First-principles data

| crystal | symmetry | case | functional | remark | result | measured |
|---|---|---|---|---|---|---|
| hexagonal ZrTiB₄ | P6/mmm | 1 + 1 superlattice | N12 | - | density of states within about 0.4 eV of the Fermi level 0.133 states/eV per atom; Drude plasma energy (mean over directions) 3.883 eV; Drude plasma energy (in the basal plane) 4.089 eV; Drude plasma energy (along c) 3.432 eV; resistivity times mean free path, ρλ (mean over directions) 22.70 10⁻¹⁶ Ω m²; resistivity times mean free path, ρλ (in the basal plane) 19.91 10⁻¹⁶ Ω m² | - |
| β-Ga₂O₃ | - | - | DFT-r2SCAN | - | mean distance from Ga to its 4 nearest neighbours 1.908 Å | - |
| tetragonal TaIrCoNi | I4̄m2 | on the lattice of TaIrPtNi | DFT-r2SCAN | without LO-TO splitting | top optical phonon 183 cm⁻¹ | - |
| CuZrP2 | P4/nmm | - | DFT-PBEsol | - | resistivity from phonons at 300 K (in the basal plane) 19.08 μΩ cm; resistivity from phonons at 300 K (along c) 67.23 μΩ cm; electron-phonon coupling constant λ 0.507; electrons' mean free path at 300 K 5.857 nm | - |
| tetragonal Sr₂ScO₃H | I4mm | - | DFT-r2SCAN | - | lowest optical phonon at the zone centre (negative if imaginary) 65.87 cm⁻¹; mean electronic relative permittivity 3.773; long-wavelength refractive index (mean over directions) 1.942; birefringence (extraordinary less ordinary index) -0.014 | - |
| rhombohedral Ge₃Te₄ | R3̄m | - | rVV10 | without LO-TO splitting | top optical phonon 181 cm⁻¹ | - |
| cubic Fr₂PdH₆ | Fm3̄m | - | TASK | - | hole mass (harmonic mean over directions) 2.216 m_e | - |
| cubic In₂MnZnF₆ | Fm3̄m | -2% biaxial strain in the (110) plane | DFT-PBEsol | - | net moment 0.50 μB per atom | - |
| triclinic MgZnSeS | P1 | - | DFT-r2SCAN | without LO-TO splitting | top optical phonon 353 cm⁻¹ | - |
| cubic HfNbZn₂ | Fm3̄m | - | WC | - | lowest optical phonon at the zone centre (negative if imaginary) 147.8 cm⁻¹ | - |
| rhombohedral Ti₂CAs | R3m | - | PET-MAD-S 1.6 (machine-learned potential) | - | bulk modulus 158 GPa | - |
| tetragonal Sc₂AgZn | P4/mmm | - | DFT-PBEsol | - | resistivity times mean free path, ρλ (mean over directions) 14.27 10⁻¹⁶ Ω m²; resistivity times mean free path, ρλ (in the basal plane) 12.11 10⁻¹⁶ Ω m²; resistivity times mean free path, ρλ (along c) 22.21 10⁻¹⁶ Ω m²; Poisson's ratio (Hill average) 0.293; longitudinal speed of sound in a polycrystal 4.944 km/s; transverse speed of sound in a polycrystal 2.675 km/s | - |
| hexagonal RbScS₂ | P6₃/mmc | - | PET-OMat-S (machine-learned potential) | - | lowest optical phonon at the zone centre (negative if imaginary) 56.23 cm⁻¹ | - |
| monoclinic Cu₃Ni₂ | C2/m | - | TM | - | calculated band gap 0.00 eV | - |
| tetragonal Rb₃KO₂ | P4̄m2 | - | DFT-PBEsol | - | mean electron mass 0.35 electron masses | - |
| rhombohedral CoCu₃ | R3̄m | - | PET-OMat-S (machine-learned potential) | - | energy of formation 0.07 eV per atom | - |
| orthorhombic Zr₂PtPd | Cmmm | on the lattice of Ti2PtPd | DFT-r2SCAN | - | density of states within about 0.2 eV of the Fermi level 0.715 states/eV per atom; mean Fermi velocity 6.068 10⁵ m/s; Drude plasma energy (mean over directions) 7.346 eV; resistivity times mean free path, ρλ (mean over directions) 6.195 10⁻¹⁶ Ω m² | - |
| monoclinic MgBiSbF₈ | Cm | - | PET-MAD-S 1.6+D3(BJ) (machine-learned potential) | - | energy of formation -2.90 eV per atom | - |
| LiMgSeI | R3m | - | DFT-PBEsol | - | elastic constant C13 18.86 GPa; elastic constant C33 43.55 GPa; elastic constant C44 6.94 GPa; Poisson's ratio (Hill average) 0.354; longitudinal speed of sound in a polycrystal 3.520 km/s; transverse speed of sound in a polycrystal 1.673 km/s | - |
| rhombohedral HgIn₄Sb₄S | R3m | +2% uniaxial strain along [1-100], other dimensions held | HSE12 | - | calculated band gap 0.37 eV | - |
| cubic Mg₂NiAu | Fm3̄m | on the lattice of Mg2NiCu | DFT-HSE06 | - | calculated band gap 0.00 eV | - |
| Zr2TaIn | P4/mmm | - | DFT-HSE06 | - | elastic Debye temperature 260.3 K | - |
| orthorhombic AuCu₄In₃ | Pmm2 | - | DFT-PBEsol | - | density of states within about 0.4 eV of the Fermi level 0.399 states/eV per atom; highest zone-centre vibration of the computed cell 269.1 cm⁻¹ | - |
| orthorhombic V₂GeSi₃ | Amm2 | on the lattice of W2GeSi3 | DFT-PBEsol | - | calculated band gap 0.00 eV | - |
| tetragonal BaCu₂O₂ | I4₁/amd | at 6 GPa | DFT-r2SCAN | - | volume 15.4 Å³ per atom | BaCu2O2 (I41/amd) at ambient pressure: volume = 16.48 Å³/atom (diffraction) |
| tetragonal GaAs | I4mm | - | DFT-HSE06 | - | density of states within about 0.2 eV of the Fermi level 0.335 states/eV per atom; mean Fermi velocity 9.541 10⁵ m/s | - |
| orthorhombic Cs₂Pb₂I₅Br | Amm2 | - | DFT-r2SCAN | - | volume 47.7 Å³ per atom | - |
| CsSrAs | P4/nmm | - | DFT-r2SCAN | - | calculated band gap 1.45 eV | - |
| tetragonal Mo₂NbRu₂Cu | P4mm | - | DFT-PBEsol | - | resistivity at 300 K 32.1 μΩ cm | - |
| tetragonal CaCuCN | P4/nmm | - | DFT-HSE06 | doubtful: it includes the strain energy of another functional's geometry | energy of formation -0.18 eV per atom | - |
| orthorhombic CuAsSe | Pnma | - | DFT (LDA) | - | volume 20.9 Å³ per atom | CuAsSe (Pbcn): volume = 21.29 Å³/atom (diffraction) |
| rhombohedral SrAl₂Zn₂Ga₂ | R3̄m | - | PET-OMat-S (machine-learned potential) | - | elastic constant C44 21.49 GPa; Poisson's ratio (Hill average) 0.343; longitudinal speed of sound in a polycrystal 3.646 km/s; transverse speed of sound in a polycrystal 1.781 km/s; elastic Debye temperature 217.3 K | - |